Nb2SnC MAX phase (P63/mmc): calculated and measured properties

Bulk modulus
- calculated, RPBE: 153 GPa
- calculated, PBEsol: 177.2 GPa
- calculated, HSE06: 182 GPa
- calculated, PET-OMat-S (machine-learned potential): 156.7 GPa
- calculated, r2SCAN: 171 GPa
- calculated, PET-MAD, Reuss's bound at 300 K, on a structure that the potential relaxed and DFT didn't: 122 GPa
- calculated, PBE: 162 GPa
- calculated, the RPA on the bulk modulus (on r²SCAN's orbitals): 178 GPa
- calculated, LDA: 187 GPa
- calculated, r²SCAN+rVV10: 176 GPa
- calculated, rev-vdW-DF2: 168 GPa
- calculated, LAK: 156 GPa
- calculated, PBE0: 185 GPa
- calculated, AM05: 178 GPa
- expt.: 180 GPa (211 MAX phase, hexagonal, powder, 300 K, high-pressure synchrotron XRD in DAC)

Superconducting temperature
- calculated, isotropic Eliashberg theory in r²SCAN: 1.1 K
- calculated, PBEsol + SOC, by Allen and Dynes formula: 0.52 K
- calculated, anisotropic Eliashberg theory in r²SCAN: 1.4 K
- calculated, r²SCAN, by Allen and Dynes formula: 1.4 K
- calculated, r²SCAN, by McMillan's formula: 1.3 K
- calculated, PBEsol + SOC, by McMillan's formula: 0.51 K
- calculated, r2SCAN: 1.1 K
- calculated, PBEsol + SOC: 0.44 K
- expt.: 7.8 K

Lattice constant a
- calculated, B3LYP: 3.299 Å
- calculated, r2SCAN: 3.266 Å
- calculated, AM05: 3.223 Å
- calculated, revPBE: 3.276 Å
- calculated, PBE0: 3.245 Å
- calculated, r²SCAN+D3: 3.247 Å
- calculated, LDA: 3.213 Å
- calculated, BLYP: 3.337 Å
- calculated, LAK: 3.299 Å
- calculated, PBEsol: 3.231 Å
- calculated, PBE: 3.265 Å
- calculated, HSE06: 3.246 Å
- calculated, r²SCAN+rVV10: 3.255 Å
- calculated, optB86b-vdW: 3.255 Å
- expt.: 3.2 Å
- expt.: 3.245 Å (hexagonal H-phase (Cr2AlC type, MAX phase), ceramic, powder X-ray diffraction)
- expt.: 3.24 Å (MAX phase)
- expt.: 3.227 Å (synchrotron powder X-ray diffraction)